Computed values

According to PET-OMAD-S (machine-learned potential), ZnCdSn2P3Sb [P1] (remark: without LO-TO splitting) has a highest Γ-point phonon frequency of 326 cm-1.
According to PET-OMAD-S (machine-learned potential), Ti2PdAgAl2 [No. 187] (remark: without LO-TO splitting) has a highest Γ-point phonon frequency of 314 cm-1.
According to PET-MAD-S 1.6 (machine-learned potential), PbCdSn2Se4 [No. 12] (remark: without LO-TO splitting) has a highest Γ-point phonon frequency of 151 cm-1.
According to HSE06 hybrid DFT, ordered Ga0.4Al0.6As [No. 8] (remark: without LO-TO splitting) has a highest Γ-point phonon frequency of 374 cm-1.
At the rev-vdW-DF2 level, In3SbTe2 [No. 71] (2 GPa) (remark: without LO-TO splitting) shows a highest Γ-point phonon frequency of 132 cm-1.
According to r2SCAN meta-GGA, BaSnF6 [R-3m] (+2% uniaxial strain along [11-20]) (remark: without LO-TO splitting) has a highest Γ-point phonon frequency of 582 cm-1.
At the r2SCAN meta-GGA level, LiLa2CuO2S2 [No. 115] (+1.6% biaxial strain in (100), no Poisson relaxation) (remark: without LO-TO splitting) shows a highest Γ-point phonon frequency of 476 cm-1.
In experiments on CS2 (Cmce), the highest zone-centre phonon is 1530 cm⁻¹ (ATR infrared). At the r²SCAN+D3(BJ) level, CS2 [R-3c] (remark: without LO-TO splitting) shows a highest Γ-point phonon frequency of 1582 cm-1.
At the SevenNet-0 (machine-learned potential) level, NbPb2CGe2 [No. 119] (remark: without LO-TO splitting) shows a highest Γ-point phonon frequency of 450 cm-1.
According to DFT (PBEsol), In3BN2P2 [No. 115] ((001) plane strained biaxially by +0.75%) (remark: without LO-TO splitting) has a highest Γ-point phonon frequency of 630 cm-1.
According to PET-OMAD-S (machine-learned potential), Pb4MgS3Se2 [No. 107] (remark: without LO-TO splitting) has a highest Γ-point phonon frequency of 260 cm-1.
At the PET-MAD-S 1.6 (machine-learned potential) level, In6AsPS4 [No. 12] (remark: without LO-TO splitting) shows a highest Γ-point phonon frequency of 234 cm-1.
At the HSE06 hybrid DFT level, TiAuZnGa [No. 47] (remark: without LO-TO splitting) shows a highest Γ-point phonon frequency of 270 cm-1.
At the HSEsol+SOC level, LiAgO2 [No. 15] (remark: without LO-TO splitting) shows a highest Γ-point phonon frequency of 620 cm-1.
According to DFT (PBEsol), Ga3AsSb2 [No. 119] (remark: without LO-TO splitting) has a highest Γ-point phonon frequency of 238 cm-1.
At the DFT (PBEsol) level, RbScTe2 [P63/mmc] (remark: without LO-TO splitting) shows a highest Γ-point phonon frequency of 243 cm-1.